Computed values

monoclinic trisodium hexafluoroferrate, Zn dopant on a Fe site (ZnFe), site fraction 1/4 by PBEsol (remark: doubtful: two programs disagree under PBEsol) => theoretical widest gap near the Fermi level 0.984 eV
beta-RbCO2, neutral missing O atom (VO) (site 1 of 2), 32 atoms/cell by HSE06 => theoretical widest gap near the Fermi level 2.412 eV, theoretical gap between filled and empty levels 2.308 eV
CuInSi2O6 (R3), Ag substituting for Cu, 1 in 4 by r2SCANh (remark: doubtful) => theoretical widest gap near the Fermi level 1.429 eV
As1 Bi1 Mg2 O6 (Cmcm), Cl dopant on an O site (ClO) (4-fold site), site fraction 1/24 by LDA => theoretical widest gap near the Fermi level 2.992 eV, theoretical gap between filled and empty levels 0.000 eV
InGaS3 (P61) by RS-DDH => theoretical widest gap near the Fermi level 3.428 eV, theoretical gap between filled and empty levels 3.428 eV [lab value: band gap = 2.73 eV (imaging spectroscopic ellipsometry)]
thallium trichlorostannate (TlSnCl3) (P-1) by HISS => theoretical widest gap near the Fermi level 3.815 eV, theoretical gap between filled and empty levels 3.815 eV
zircon-type scandium orthovanadate by optB88-vdW => theoretical widest gap near the Fermi level 2.601 eV, theoretical gap between filled and empty levels 2.601 eV [lab value: optical gap = 3.49 eV (77 K, lowest band of the luminescence excitation spectrum)]
Sr2HfPtO6 (C2/m), neutral O vacancy (5-fold site), 30-atom cell by PBE0+SOC => theoretical widest gap near the Fermi level 4.044 eV, theoretical gap between filled and empty levels 4.044 eV
Be2 Te3 Zn1 (Cc), neutral missing Be atom (VBe) (site 2 of 2), 36 atoms/cell by r2SCAN+D4 (remark: doubtful: the moment doesn't fit the electron count, so bands are partly filled on this k-mesh) => theoretical widest gap near the Fermi level 2.223 eV, theoretical gap between filled and empty levels 0.000 eV
Ag1 Ge1 La1 Te3 (P2_1/m), Sb dopant on a Te site (SbTe) (next to 3 Ge and 2 La), site fraction 1/12 by mTASK => theoretical widest gap near the Fermi level 1.192 eV, theoretical gap between filled and empty levels 0.182 eV
Ag2 Bi1 Cs4 P1 (Amm2), neutral native Cs interstitial (Cs_i), 32 atoms/cell by HSE06 => theoretical widest gap near the Fermi level 1.483 eV, theoretical gap between filled and empty levels 0.000 eV
Mg3Zn5S5Se3 (Pm) by BLYP => theoretical widest gap near the Fermi level 2.050 eV, theoretical gap between filled and empty levels 2.050 eV
alpha-NiMoO4 (C2/m), Nb substituting for Mo (site 1 of 2), 1 in 4 by SCAN+rVV10 => theoretical widest gap near the Fermi level 1.810 eV, theoretical gap between filled and empty levels 0.000 eV [lab value: undoped NiMoO4 (C2/m): optical gap = 2.81 eV (powder, UV-Vis diffuse reflectance)]
Cu2 Ge1 Mn1 S4 (Pmn2_1), neutral missing S atom (VS) (site 3 of 3), 32 atoms/cell by HSE06 => theoretical widest gap near the Fermi level 1.824 eV, theoretical gap between filled and empty levels 1.824 eV, net spin moment of the cell 20 μB, largest spin moment on one atom 4.490 μB [lab value: undoped Cu2 Ge1 Mn1 S4 (Pmn21): band gap = 1.9 eV]
CuRhF6 (R-3), neutral Rh-on-Cu antisite, 32-atom cell by HSE06 => theoretical widest gap near the Fermi level 2.001 eV, theoretical gap between filled and empty levels 0.874 eV, net spin moment of the cell 6 μB, largest spin moment on one atom 1.106 μB
O8 Si1 Sn6 (F-43m), Se dopant on a Sn site (SeSn), Se doping level: 8.33% by DD-r2SCANH (remark: doubtful: the cell's symmetry or starting geometry may have kept it from a lower structure) => theoretical widest gap near the Fermi level 2.445 eV, theoretical gap between filled and empty levels 2.445 eV
Cd3 Mg1 S1 Te3 (P3m1), Cl dopant on a S site (ClS), site fraction 1/4 by r2SCAN => theoretical widest gap near the Fermi level 1.171 eV, theoretical gap between filled and empty levels 0.000 eV
Na3GaI4 (I4/mmm) by PBEsol => theoretical widest gap near the Fermi level 1.883 eV, theoretical gap between filled and empty levels 1.883 eV
AcCuTeO6 (P312), neutral O vacancy, 27-atom cell by HISS => theoretical widest gap near the Fermi level 3.103 eV, theoretical gap between filled and empty levels 3.103 eV, net spin moment of the cell 4 μB, largest spin moment on one atom 1.160 μB
F8 O1 W2 (C2/m) by r2SCAN+rVV10 => theoretical widest gap near the Fermi level 4.573 eV, theoretical gap between filled and empty levels 0.178 eV
B2 O6 Pb1 Ra1 (R-3), neutral F interstitial (F_i), 30 atoms/cell by HSE06 (remark: doubtful) => theoretical widest gap near the Fermi level 2.976 eV
Mo1 S6 Sn1 W1, neutral missing S atom (VS) (next to 1 Sn and 2 W) in a sheet, 27 atoms/cell by HSE12 (remark: doubtful: the k-mesh, or the interpolation on it, may be too coarse) => theoretical widest gap near the Fermi level 1.428 eV, theoretical gap between filled and empty levels 1.428 eV
Ba2 O3 Zn1 (C2/c) by RS-DDH+SOC => theoretical widest gap near the Fermi level 5.151 eV, theoretical gap between filled and empty levels 5.151 eV
cubic strontium titanium trioxide (Pm-3m), As dopant on an O site (AsO), site fraction 1/24 by HSE06 (remark: doubtful: the cell's symmetry or starting geometry may have kept it from a lower structure) => theoretical widest gap near the Fermi level 0.555 eV, theoretical gap between filled and empty levels 0.555 eV [lab value: undoped SrTiO3 (cubic perovskite, Pm-3m): band gap = 3.2 eV]
RbLaMo2O8 (P4/nnc), Ba substituting for Rb, 1 in 4 by GAM => theoretical widest gap near the Fermi level 3.559 eV, theoretical gap between filled and empty levels 0.000 eV
Al3 As4 In2 P1 (I-4m2) by r2SCANh => theoretical widest gap near the Fermi level 1.883 eV, theoretical gap between filled and empty levels 1.883 eV
K2 N2 O5 (P1), F dopant on an O site (FO) (site 2 of 5), site fraction 1/20 by HISS => theoretical widest gap near the Fermi level 4.380 eV, theoretical gap between filled and empty levels 4.380 eV, net spin moment of the cell 1 μB, largest spin moment on one atom 0.314 μB
ferroelectric lithium metaniobate, As dopant on an O site (AsO), site fraction 1/24 by WC (remark: doubtful: the cells may differ in a second way, such as a distortion that only some of them made, so their differences needn't come from the stated change) => theoretical widest gap near the Fermi level 1.470 eV, theoretical gap between filled and empty levels 0.000 eV [lab value: undoped LiNbO3 (R3c): optical gap = 3.8 eV (optical absorption)]
AcFI2, sheet by HSE06 => theoretical widest gap near the Fermi level 4.435 eV, theoretical gap between filled and empty levels 4.435 eV
Al1 Cd1 Cu1 Te3 (Cm), Pb dopant on a Cu site (PbCu), site fraction 1/6 by r2SCAN => theoretical widest gap near the Fermi level 0.867 eV, theoretical gap between filled and empty levels 0.000 eV
trirutile zinc tantalate, S dopant on an O site (SO) (site 1 of 2), S doping level: 8.33% by HSE06 => theoretical widest gap near the Fermi level 3.537 eV, theoretical gap between filled and empty levels 3.537 eV [lab value: undoped ZnTa2O6 (Pbcn): band gap = 4.36 eV]
zinc diarsenide (ZnAs2) (I4_122), neutral antisite As on the Zn sublattice (AsZn), 24 atoms/cell by HSE06 => theoretical widest gap near the Fermi level 0.262 eV, theoretical gap between filled and empty levels 0.000 eV [lab value: undoped ZnAs2 (P21/c): band gap = 0.9 eV (298 K)]